- BiSb3Te6 in R3m, +1.2% uniaxial strain along [1-100]: PBE+D3(BJ) V/N 32.1 Å³/atom
- LaBiFe2O6 in R3, +1% biaxial strain in the (0001) plane: DFT (LDA) theoretical bandgap 0.89 eV [expt.: unstrained LaBiFe2O6 (orthorhombic perovskite, Pnma): band gap = 2.17 eV (ceramic, UV-Vis-NIR diffuse reflectance)]
- ordered ZnSe0.75Te0.25 in P3m1: DFT-PBEsol bulk modulus 60 GPa
- LiTaO3 in P4/mbm: PET-OMAD-S+D3(BJ) (machine-learned potential) VRH shear modulus G 102.8 GPa, Hill Young's modulus EH 254.6 GPa, elastic stiffness c11 257.4 GPa, elastic stiffness c12 126.0 GPa, elastic stiffness c13 47.99 GPa, elastic stiffness c33 536.9 GPa [expt.: LiTaO3 (R3c): Young's modulus = 200 GPa (approximate value); LiTaO3 (trigonal, R3c): shear modulus = 92.02 GPa (298 K, Hill average of measured adiabatic single-crystal elastic constants)]